Simulation summary

Mo$_{3}$NbTi$_{2}$ (R$\bar{3}$m) by PET-MAD-S 1.6 (machine-learned potential) -> volume 17.3 Å³ per atom
Mg2Hf2SbAs (Cmcm), -1% biaxial strain in the (001) plane by HSE -> volume 21.3 Å³ per atom
SrPb2Te3 (P-3m1) by OFR2 -> volume 34.7 Å³ per atom
AuNi$_{4}$Ti (F$\bar{4}$3m) by optB88-vdW -> volume 12.6 Å³ per atom
PbRu2S6 (P-31m), at 6 GPa by MACE-MPA-0 (machine-learned potential) -> volume 18.1 Å³ per atom
MoS$_{2}$ (R$\bar{3}$m) by GFN1-xTB (tight binding) (remark: doubtful: it relaxed to a cell whose proportions differ from the given one's by over 8%) -> volume 18.9 Å³ per atom; vs measured: MoS2 (R3m): volume = 17.61 Å³/atom (diffraction)
Hf2Ti2IrCu (P4/mmm) by LDA -> volume 16.0 Å³ per atom
Cd2OTe (I-42d) by GGA-PBEsol -> volume 23.5 Å³ per atom
Nb$_{2}$Ru$_{3}$Y (P4/mmm) by GGA-PBEsol -> volume 16.7 Å³ per atom
Al$_{7}$Co$_{2}$Mn$_{2}$ (C2/m), (001) biaxial strain, ε = +1% by r²SCAN -> volume 13.8 Å³ per atom
HfPd$_{6}$Zn (P4/mmm) by PET-OMat-S (machine-learned potential) -> volume 15.6 Å³ per atom
Ag$_{2}$MgSnTe$_{4}$ (C2) by PET-MAD-S 1.6+D3(BJ) (machine-learned potential) -> volume 33.0 Å³ per atom
SnGe2C3Si2 (P1), -2.4% biaxial strain in the (001) plane by HSE -> volume 13.8 Å³ per atom
DyLi$_{2}$Pb (Fm$\bar{3}$m) by MACE-MPA-0 (machine-learned potential) -> volume 19.9 Å³ per atom
4H-SZn, uniaxial strain ε = +2% along [0001] by SevenNet-l3i5 (machine-learned potential) -> volume 20.5 Å³ per atom; vs measured: unstrained SZn (4-layer polytype, P63mc): volume = 19.81 Å³/atom (diffraction)
Pb2Hg3SeTe4 (Immm) by PET-OMat-S (machine-learned potential) -> volume 30.8 Å³ per atom
In2Ga5P5Sb2 (R3m), at 0.5 GPa by SG4 -> volume 23.6 Å³ per atom
NbSe$_{4}$Te$_{2}$W$_{2}$ (P3m1) by r2SCAN+rVV10 -> volume 23.3 Å³ per atom
Ag$_{2}$AsF$_{5}$O (Imm2), (001) biaxial strain, ε = -2% by r²SCAN -> volume 16.6 Å³ per atom
AlAuNb$_{2}$ (I4/mmm) by r²SCAN -> volume 16.8 Å³ per atom
C$_{20}$H$_{20}$F$_{6}$O$_{4}$PS$_{12}$ (P$\bar{1}$), uniaxial strain ε = +0.75% along [010] by rVV10 -> volume 11.8 Å³ per atom; vs measured: unstrained C20H20F6O4PS12 (P-1): volume = 12.20 Å³/atom (293 K, diffraction)
NbS (P-6m2) by SCAN+rVV10 -> volume 15.4 Å³ per atom; vs measured: volume = 15.55 Å³/atom (diffraction)
Bi$_{5}$InSr$_{2}$ (I4/mmm), initially I4/mmm by r²SCAN -> volume 31.9 Å³ per atom
OZn (P6$_{3}$mc) by r²SCAN -> volume 11.8 Å³ per atom
Pd$_{2}$Pt$_{5}$Zn (I4/mmm), (100) biaxial strain, ε = -2.4% by PET-OMAD-S (machine-learned potential) -> volume 14.4 Å³ per atom
monoclinic NaNiO$_{2}$, (001) biaxial strain, ε = -0.75% by r²SCAN -> volume 9.6 Å³ per atom; vs measured: unstrained NaNiO2 (C2/m): volume = 9.98 Å³/atom (diffraction)
hexagonal Gd$_{2}$O$_{3}$, (10$\bar{1}$0) biaxial strain, ε = +0.5% by r²SCAN -> volume 14.3 Å³ per atom; vs measured: unstrained Gd2O3 (Ia-3): volume = 15.70 Å³/atom (diffraction)
AgI$_{3}$Pb (Cmcm) by GGA-PBEsol -> volume 34.6 Å³ per atom
AgNaS$_{4}$SnZn (I$\bar{4}$), (100) biaxial strain, ε = +3% by r²SCAN -> volume 23.9 Å³ per atom
B$_{6}$Hf$_{2}$Ta (P6/mmm) by WC -> volume 9.5 Å³ per atom
Ge$_{3}$LaRu (I4mm) by GGA-PBEsol -> volume 19.5 Å³ per atom
BaLu$_{2}$O$_{4}$ (Fd$\bar{3}$m) by MACE-MPA-0 (machine-learned potential) -> volume 16.8 Å³ per atom